DFT results

Formula, Space group, Case, Functional, Remark, Result, lab value
Sc3CoIn2, P4/mmm, at 5 GPa, TASK, -, magnetization M 0.04 Bohr magnetons per atom, -
C4H5BrN2O, P-1, at 1 GPa, rVV10, -, computed minimum vertical band gap 3.529 eV, -
C₂H₆N₄Se₂, P2₁/c, at p = 4.5 GPa, DD-RSH-CAM, -, computed minimum vertical band gap 2.480 eV, -
HfBaAs₂O₈, P3̄m1, -, LMBJ, -, electron effective mass m* 0.63 m₀, -
Ti₄PbO₉, C2, -, HSE, -, formation energy from the elements -2.88 eV atom⁻¹, -
PtHf₂Zr₂Se₁₀, P3m1, uniaxial [112̄0] strain of -0.75%, HSE, -, computed E_gap 0.64 eV, -
GaAlAg₂SSe₃, P1, -, GW (G0W0@r²SCAN), -, computed E_gap 2.20 eV, -
Au₂LiF₆, P321, at the lattice parameters of LiCu₂F₆, GGA-PBEsol, -, average DOS within approximately ±0.2 eV of the Fermi level 0.381 states/eV per atom, -
MgB₄, Pnma, "(100) biaxial strain, ε = +1.2%", GGA-PBEsol, -, electron effective mass m* 0.44 m₀, -
Ta₄SeS₁₁, Pm, "(010) biaxial strain, ε = -1%", rev-vdW-DF2, -, energy difference ΔE with respect to the unstrained lattice 1.680 meV/atom; direction-averaged in-plane stress σ_ip (positive for tension) -1.390 GPa, -
Hf₂GeSiO₈, I4̄, "(001) biaxial strain, ε = +0.5%", r²SCAN, -, out-of-plane strain ε_⊥ for the (001) orientation -0.405 %, -
TlC4O2F2, P-1, -0.75% uniaxial strain along [010], HSE, doubtful: it relaxed to a cell whose proportions differ from the given one's by over 8%, volume 14.9 A^3/atom, "unstrained TlC4O2F2 (P-1): volume = 13.59 Å³/atom (293 K, diffraction)"